{"formula": "AgAl5", "sg": "C2/m, No. 12", "case": "(100) facet, 21.0 Å film", "xc": "WC", "theoretical E_g [eV]": 0.00}
{"formula": "Ge2Sb2Se5", "sg": "P-3m1, No. 164", "case": "sheet, 2 layers", "xc": "rSCAN", "theoretical E_g [eV]": 0.45}
{"formula": "KMo3Te3", "sg": "P63/m, No. 176", "case": "(0001) facet, 11.4 Å film", "xc": "DFT-LDA", "theoretical E_g [eV]": 0.00}
{"formula": "zinc blende GaSb", "xc": "DFT (PBE)", "remark": "doubtful: the gap is so narrow that the bands may be crossed or inverted", "theoretical E_g [eV]": 0.10, "experimental value": "band gap 0.72 eV (zinc blende, 300 K, optical absorption)"}